First-principles data

[GGA-PBEsol] BiOS₂Sb (space group Cmc2₁): atomic volume = 21 Å³/atom
[GGA-PBEsol] Ag₂MgSnTe₄ (space group I-42m): atomic volume = 33 Å³/atom
[r²SCAN] silver antimony disulfide (space group P4mm): atomic volume = 22 Å³/atom; vs expt.: AgSbS2 (C2/c): volume 23.17 Å³/atom (diffraction)
[HSE06] F₃KLi₂ (space group I4/mmm): atomic volume = 12 Å³/atom